DFT results

Q: What does DFT-r2SCAN give for BiCu6Se6 (Pnma)?
A: The volume is 20 Å³/atom.
In the lab, BiCu6Se6 (Pnma) shows a volume of 20.06 Å³/atom (diffraction).

Task: estimate the r2SCAN+rVV10 result for ZrVSe4 (C2/m).
Answer: volume 23 Å³/atom

Task: estimate the r2SCAN+rVV10 result for K2SnAs2Se6 (P-3, #147).
Answer: volume 29 Å³/atom

Task: estimate the r2SCAN+U result for MgCoAs2O7 (P21/c, #14).
Answer: volume 12 Å³/atom